Q: What does SCAN give for Al2AsSb in P3m1?
A: The average volume per atom is 25.9 A^3/atom.

Q: What does vdW-DF-cx give for SbNbCl8 in C2/m (at 1 GPa)?
A: The average volume per atom is 25.4 A^3/atom.

Task: estimate the PET-OMat-S (machine-learned potential) result for Ga₆AlP₃As₄ in R3m (-1.5% [112̄0] uniaxial strain).
Answer: average volume per atom 22.3 A^3/atom

Task: estimate the GGA-PBEsol result for PbZnSe2 in R-3m (on the lattice of PbZnS2).
Answer: nearest-neighbor distance averaged over all atoms 2.657 Å and mean Se-site bond distance (CN = 3) 2.573 Å

Task: estimate the GGA-PBEsol result for Ga₂PAs in P3m1.
Answer: lowest zone-center optical phonon frequency (negative if imaginary) 50.46 1/cm

Task: estimate the SevenNet-l3i5 (machine-learned potential) result for PdNiCuAg in Cm.
Answer: bulk modulus 142 GPa

Task: estimate the DFT-LDA result for Mn₂P₂S₃Se₃ in Cm (-0.5% isotropic strain within the (001) plane).
Answer: magnetic moment per atom 0.00 μB/atom

Q: What does r2SCAN meta-GGA give for SrMnSnO₄ in P2₁2₁2₁?
A: The magnetic moment per atom is 0.00 μB/atom.

Task: estimate the GGA-PBE result for TiNiSi₂ in P4/mmm.
Answer: average volume per atom 12.9 A^3/atom

Q: What does DFT-LDA give for VFeP₂S₆ in C2 (-1% isotropic strain within the (001) plane) (remark: doubtful: it includes the strain energy of another functional's geometry)?
A: The E_strain is -10.31 meV atom⁻¹.

Q: What does PBE+D3(BJ) give for TiS2 in P-3m1?
A: The average volume per atom is 17.9 A^3/atom.
When it is measured, the volume is 19.14 Å³/atom (diffraction).

Task: estimate the SevenNet-0 (machine-learned potential) result for Na₂RbBiI₆ in Fm3̄m.
Answer: longitudinal wave speed cL in a polycrystal 2.961 km/s, vt (polycrystal) 1.423 km/s and θD from elastic constants 126.8 K

Task: estimate the GGA-PBEsol result for TaNb2N3 in P2/m.
Answer: electronic DOS in a window of about ±0.4 eV centered on the Fermi energy 0.439 states/eV per atom

Q: What does PET-OMat-S (machine-learned potential) give for WSiC₂ in P3m1?
A: The average volume per atom is 11.7 A^3/atom.

Q: What does HSE06@PBE give for BaSb2O6 in P-31m (-2.4% biaxial strain in the (11-20) plane)?
A: The calculated Eg^dir is 4.825 eV.

Q: What does r2SCAN meta-GGA give for Mg₂ZnSSe₂ in I4̄m2?
A: The enthalpy of formation is -1.31 eV per atom.

Q: What does DFT-LDA give for RuPdNi₂Ge₄ in Pm?
A: The electronic DOS in a window of about ±0.2 eV centered on the Fermi energy is 0.325 states/eV per atom.

Task: estimate the r2SCAN meta-GGA result for HfZr₂MoC₂N₂ in Cm (+1.5% isotropic strain within the (001) plane).
Answer: a 12.65 Å, cell length b 3.238 Å, unit-cell edge length c 5.528 Å, density 8.389 g/cm3, nearest-neighbor distance averaged over all atoms 2.241 Å and smallest first-neighbour distance of carbon 2.204 Å

Q: What does GGA-PBE give for MoW in Cmmm (remark: without LO-TO splitting)?
A: The highest-frequency Γ mode without LO–TO splitting is 242 1/cm.

Q: What does r²SCAN+rVV10 give for RhCo₂Ni in Pmm2?
A: The electronic DOS in a window of about ±0.2 eV centered on the Fermi energy is 0.758 states/eV per atom, the spin polarization around the Fermi energy is -57.23 % and the largest atomic spin magnetic moment is 2.029 μB.

Task: estimate the GGA-PBE result for Ta2CrB2 in P4/mbm.
Answer: a 5.936 Å and unit-cell edge length c 3.243 Å
In experiments on Ta2CrB2 (P4/mbm), a = 5.905, c = 3.231 Å (powder, experimental cell quoted from ICSD 613557).

Task: estimate the GGA-PBEsol result for Ga₃Al₂Sb₃Bi₂ in R3m (+2% isotropic strain within the (0001) plane).
Answer: a 4.481 Å, unit-cell edge length c 53.23 Å, density 5.633 g/cm3, nearest-neighbor distance averaged over all atoms 2.691 Å, smallest first-neighbour distance of gallium 2.655 Å and maximum first-shell bond length around gallium 2.739 Å

Task: estimate the GGA-PBEsol result for half-Heusler TiPtGe in F4̄3m (-0.5% isotropic strain within the (111) plane).
Answer: E_strain 0.828 meV atom⁻¹ and mean in-plane stress (negative in compression) -1.544 GPa

Q: What does rev-vdW-DF2 give for Sn₃GeO₄ in Cm (at a pressure of 1.5 GPa)?
A: The a is 4.881 Å, the cell length b is 4.630 Å, the unit-cell edge length c is 11.52 Å, the density is 6.287 g/cm3, the nearest-neighbor distance averaged over all atoms is 2.078 Å and the smallest first-neighbour distance of germanium is 1.946 Å.